compound, symmetry, system, method, remark, cell volume per atom [Å3/atom], measured
K2MnGeF6, R-3, -2% biaxial strain in the (0001) plane, PET-OMat-S (machine-learned potential), -, 16.0, -
Sn5OTe4, R-3m, -, DFT (PBEsol), -, 27.3, -
ordered NaGaSe0.5Te1.5, Fmm2, -, DFT (PBEsol), doubtful, 26.5, -
CsCl-type PuSe, -, -, DFT (PBEsol), -, 21.5, PuSe (Fm-3m): volume = 24.05 Å³/atom (diffraction)
PtTi2S4Se2, Cm, -, rev-vdW-DF2, -, 19.9, -
Ni8Li, I4/mmm, -, HSE06 hybrid DFT, -, 11.1, -
Ti2TaMo5, P4/mmm, -, r2SCAN meta-GGA, -, 15.9, -
α-Pd3Nb, -, +2.4% (001) biaxial strain, TM, -, 15.4, unstrained Pd3Nb (I4/mmm): volume = 15.01 Å³/atom (diffraction)
Ni13Pd3, P-6m2, under 2.5 GPa pressure, PET-OMat-S (machine-learned potential), -, 11.6, -
CaAg4P2, R-3m, -, PET-MAD-S 1.6 (machine-learned potential), -, 18.9, -
Co2N, P4_2/mnm, -, SCAN, -, 9.0, Co2N (Pnnm): volume = 9.52 Å³/atom (diffraction)
TiCaO3, P4/mbm, -, rigid-ion Morse (force field), -, 11.3, "TiCaO3 (Pnma): volume = 11.17 Å³/atom (298 K, diffraction)"
RuO4, C2/c, -, HSE06+D3, -, 16.4, -
CoSi2, Pnnm, -, DFT-LDA, -, 12.8, CoSi2 (Fm-3m): volume = 12.87 Å³/atom (diffraction)
CuTbAs2, P4/nmm, -, SevenNet-l3i5 (machine-learned potential), -, 19.0, "volume = 18.83 Å³/atom (293 K, diffraction)"
TaPd7, I4/mmm, +1.5% biaxial strain in the (110) plane, SevenNet-0 (machine-learned potential), -, 15.8, -
Au3Pd5Co2Fe2, Cm, -, DFT (PBEsol), -, 14.2, -
Cd2CoMn, P4/mmm, -, PET-OMat-S (machine-learned potential), -, 16.5, -
In7P2AsSb4, R3m, -, PET-MAD-S 1.6 (machine-learned potential), -, 31.2, -
Ir2Ta, Cmmm, -3% [100] uniaxial strain, PET-OMat-S (machine-learned potential), -, 15.4, -
Tb3ZrAs4, Cmmm, -, HSE06 hybrid DFT, -, 23.5, -
Ba9Ge4O, I4/m, +1.5% uniaxial strain along [001], r2SCAN meta-GGA, -, 36.4, -
cubic MoBaO3, -, -, r2SCAN meta-GGA, -, 13.2, -
ordered Zr0.75Ti0.25O2, I-42m, -0.8% (001) biaxial strain, PET-MAD-S 1.6 (machine-learned potential), -, 10.9, -